Simulation summary

r2SCAN+rVV10 gives a Cu₂ZnSiS₄(110) slab (No. 31) a surface formation energy of 0.5 J/m2. r2SCAN+rVV10 gives a (100)-oriented surface of altaite (PbTe) an E_vac − E_VBM of 4.7 eV. Experiment gives PbTe (Fm-3m) an ionisation energy of 5 eV (photoemission threshold). r2SCAN+DMFT at 600 K gives KGe₂V₃O₉ (No. 194) a percentage of magnetic-ion-derived states at the poorer edge of the DMFT gap Eg, reported as 0 if Eg is zero or set by a wide band of 88 %. r2SCAN+rVV10, harmonic gives La3PI3 (I4132) a minimum optical phonon frequency at q = 0 (r2SCAN, imaginary given as negative) of 40 cm^-1, a r2SCAN frequency of the highest-lying Γ phonon before the LO-TO correction of 286 cm^-1, a softest cell-doubling zone-boundary phonon in r2SCAN (imaginary frequencies given as negative) of 34 cm^-1, a largest imaginary phonon frequency (r2SCAN, given as negative, 0 if none) of 0 cm^-1, a max. phonon freq. (r2SCAN) of 287 cm^-1 and an average phonon frequency ⟨ω⟩ calculated with r2SCAN of 117 cm^-1. r2SCAN+DMFT at 600 K with U = 3.1 eV, paramagnetic predicts that Al₅TaN₆ (No. 12) (u: 3.1, double counting: following, bands: r2scan, kelvin: 600) has a paramagnetic DMFT band gap of 0.0 eV, a DMFT long-time local moment along one axis in the paramagnetic state, maximum over sites of 0.98 μ_B and a largest unscreened (instantaneous) local moment along one axis within DMFT of 1.824 μ_B. HSE predicts that CdBe4Te5 (I-4m2) has a calculated direct gap Eg^dir of 2.48 eV. r2SCAN+U gives RbFeIO₆ (No. 149) an atomic volume of 16 Å3/atom. r²SCAN predicts that Fe₅Ga₃Ge₂ (No. 63) has a K0 of 123 GPa. r²SCAN gives rocksalt RbBr an atomic volume of 42 Å3/atom. As measured, it has a volume of 40.65 Å³/atom (diffraction). derived from G₀W₀@HSE06 predicts that Tl₃PmS₃ (No. 11) (remark: 4f levels left out) has a G0W0 correction to the HSE06 band gap of 0.49 eV. r²SCAN predicts that CaPd₅As₂ (No. 71) has an atomic volume of 18 Å3/atom. r²SCAN gives Pt₉Cu₃B₅ (No. 189) a formation energy per atom of -0.2 eV atom⁻¹. r²SCAN gives Sc₂SbO (No. 59) a K0 of 103 GPa. r²SCAN gives NbRhSb (F-43m) a K0 of 164 GPa. r²SCAN gives CaNiAs₂ (No. 63) a theoretical density of 5.51 g cm⁻³, an energy above the convex hull of competing phases of 38 meV per atom and a DOS at the Fermi level of 0.36 per eV per atom. derived from r2SCAN and from AFQMC on cohesion (with the RPA's size correction) gives AlSiCN (No. 156) an atomization energy per unit volume calculated with AFQMC of 0.590 eV/Å³. r²SCAN gives ZnInGaS4 (I-4) a magnetization M of 0.0 μB per atom. r²SCAN predicts that RbCuO₂ (No. 63) has a K0 of 38 GPa. r²SCAN gives a CaCu5-type YNi₅(101̄0) slab a surface formation energy of 2.1 J/m2. r2SCAN+rVV10 gives Li₂ZnSnTe₄ (No. 121) a K0 of 31 GPa. rev-vdW-DF2 gives TlPbSe₂ (No. 166) a theoretical density of 8.27 g cm⁻³, an energy above the convex hull of competing phases of 32 meV per atom and a DOS at the Fermi level of 0.63 per eV per atom. r2SCAN+rVV10 gives KMgBr₃ (No. 194) a theoretical density of 3.39 g cm⁻³ and a cohesion energy of 3.24 eV atom⁻¹. r2SCAN+rVV10 predicts that KInTe₂ (No. 140) has a calculated energy band gap of 1.3 eV. r²SCAN predicts that Hf₃Ir₂In₃ (No. 189) has a formation energy per atom of -0.7 eV atom⁻¹. diffusion Monte Carlo on cohesion (with LDA's fixed nodes) gives SrCaSi (No. 62) a cohesive energy E_coh from diffusion quantum Monte Carlo of 3.25 eV atom⁻¹. G0W0 with spin-orbit coupling predicts that AgAlSnTe₄ (No. 82) has a calculated energy band gap of 1.3 eV. r²SCAN gives LiNb2O5 (Cc) a formation energy per atom of -2.7 eV atom⁻¹. HSE predicts that Mn2FeSbO6 (P21/c) has a calculated direct gap Eg^dir of 2.26 eV. diffusion Monte Carlo on cohesion (with LDA's fixed nodes) gives LiCaMgSiN₃ (No. 12) a cohesive energy E_coh from diffusion quantum Monte Carlo of 4.639 eV atom⁻¹. GGA-PBEsol predicts that the (110) surface of CaAu2Cd5 (Immm) has a work function of 3.4 eV. HSE06 with spin-orbit coupling predicts that Zr₃Pd₄Sb₄ (No. 215) has a difference between the direct and fundamental band gaps (HSE06+SOC) of 0.33 eV and a SOC-induced band gap narrowing (HSE06) of -0.01 eV. r2SCAN+U+rVV10 gives Li₂Cu₅Si₄O₁₄ (No. 2) a magnetization M of 0.0 μB per atom.